AlAsSiS (P3m1) was studied in PET-MAD-S 1.6+D3(BJ) (machine-learned potential), where its formation energy equals -0.6 eV per atom. Ag3AlB8 (P6/mmm) was studied in DFT (r2SCAN), where its theoretical band gap equals 0.0 eV. BaInGaTe4 (P-42m) was studied in DFT-PBEsol, where its electron effective mass equals 0.20 electron masses. Within r2SCAN+D3(BJ), NbSnSSe3 (P3m1) is found to have a volume of 23 Å³ per atom. Within DFT-PBEsol, Zr2CN4 (P-3m1) is found to have a volume of 12 Å³ per atom. Within r2SCAN+D3(BJ), S (Cmcm) (P = 6 GPa) is found to have a volume of 20 Å³ per atom. When S (Fddd) at ambient pressure is measured, the volume is 25.52 Å³/atom (diffraction). Al2In2P3As (P3m1) was studied in hybrid DFT (HSE06), where its volume equals 24 Å³ per atom. Within rev-vdW-DF2, TiFe2Co2Au (Imm2) ((001)-plane biaxial strain: +1%) (remark: doubtful) is found to have a magnetic moment of 1.1 μB per atom. Within GW (G0W0@HSE06), Ca6Se3O2 (C2/m) (-0.5% biaxial strain in the (001) plane) is found to have a theoretical band gap of 1.4 eV. Within LAK, ScInSb2Se6 (R3m) is found to have a theoretical smallest direct gap of 0.924 eV. YNi3Cu2 (P6/mmm) ((0001)-plane biaxial strain: +1.5%) was studied in WC, where its density of states within about 0.2 eV of the Fermi level equals 0.717 states/eV per atom, its energy relative to the unstrained cell equals 4.458 meV/atom and its mean in-plane stress, positive in tension equals 3.969 GPa. NbMo2Se2Te4 (P3m1) ((0001)-plane biaxial strain: -1.5%) was studied in r2SCAN+rVV10, where its lattice constant a equals 3.460 Å, its lattice constant c equals 21.36 Å, its density equals 7.145 g/cm³, its mean distance to the nearest neighbour equals 2.672 Å, its shortest distance from Se to its first shell of neighbours equals 2.600 Å and its longest distance from Se to its first shell of neighbours equals 2.601 Å. Within LAK, FrK2F3 (P-3m1) is found to have a volume of 22 Å³ per atom. Within vdW-DF2, Zn3PtGa4 (P4/mmm) (remark: doubtful: it relaxed to a cell whose proportions differ from the given one's by over 8%) is found to have a density of states within about 0.2 eV of the Fermi level of 0.470 states/eV per atom. Ga4Te3Se3 (P1) (P = 8 GPa) was studied in DFT (r2SCAN), where its theoretical band gap equals 1.2 eV. Within BLYP, Ag2CdGeSe2Te2 (C2) (-0.5% uniaxial strain along [010]) is found to have a volume of 32 Å³ per atom. TiV2Ru (F-43m) was studied in SevenNet-0 (machine-learned potential), where its elastic constant C11 equals 239.8 GPa, its elastic constant C12 equals 158.5 GPa and its elastic constant C44 equals -28.08 GPa. CrSeTe (P3m1) was studied in rVV10, where its lattice constant a equals 3.669 Å, its lattice constant c equals 6.138 Å, its density equals 5.999 g/cm³ and its mean distance to the nearest neighbour equals 2.581 Å. Within r2SCAN+D3(BJ)+SOC, Cd3In2GaBi3S3 (Cm) is found to have a theoretical band gap of 0.0 eV. Within DFT (r2SCAN), Ba4Ag (Pm-3m) is found to have a lowest optical phonon at the zone centre (negative if imaginary) of 33.79 cm⁻¹. Within LDA+SOC, VCrNi10 (C2/m) is found to have a magnetic moment of 0.1 μB per atom. Zn8SnGe3O16 (Cm) was studied in MACE-MPA-0 (machine-learned potential), where its transverse speed of sound in a polycrystal equals 2.933 km/s and its elastic Debye temperature equals 436.9 K. Within MS-B86bl, Cu3AuZn4 (P4/mmm) (in the unit cell of Pt3AuZn4) is found to have a density of states within about 0.2 eV of the Fermi level of 0.274 states/eV per atom. Within PBEsol+D3(BJ), LaAgMg5 (P4/mmm) is found to have a formation energy of 0.0 eV per atom. Within r2SCAN+D3(BJ), Hf5S3Se5Te2 (P3m1) is found to have a volume of 25 Å³ per atom. Al2B2AsP3 (Pm) was studied in DFT-PBEsol (remark: without LO-TO splitting), where its highest zone-center phonon equals 698 cm⁻¹. Within MACE-MPA-0 (machine-learned potential), Hf2W3Mn (R-3m) is found to have a bulk modulus of 232 GPa. Within hybrid DFT (HSE06), stannite Cu2HgSnS4 (ε_[100] = -0.8%, uniaxial) is found to have a volume of 22 Å³ per atom. IrIn6 (P4/mmm) ((110)-plane biaxial strain: -1.5%) was studied in HISS, where its theoretical band gap equals 0.0 eV. Ba4O3 (P-43m) ((111)-plane biaxial strain: +3.6%) was studied in hybrid DFT (HSE06) (remark: doubtful: two programs disagree under PBEsol), where its shortest distance from Ba to its first shell of neighbours equals 2.526 Å. Sc2TiAlN (P4/mmm) was studied in DFT (r2SCAN), where its density of states within about 0.2 eV of the Fermi level equals 0.644 states/eV per atom, its Drude plasma energy (mean over directions) equals 3.714 eV, its Drude plasma energy (in the basal plane) equals 3.692 eV, its Drude plasma energy (along c) equals 3.756 eV, its resistivity times mean free path, ρλ (mean over directions) equals 13.11 10⁻¹⁶ Ω m² and its resistivity times mean free path, ρλ (in the basal plane) equals 13.26 10⁻¹⁶ Ω m². Within DFT-PBEsol, IrRu (Pmma) is found to have a longitudinal speed of sound in a polycrystal of 5.871 km/s, a transverse speed of sound in a polycrystal of 3.182 km/s and an elastic Debye temperature of 441.9 K.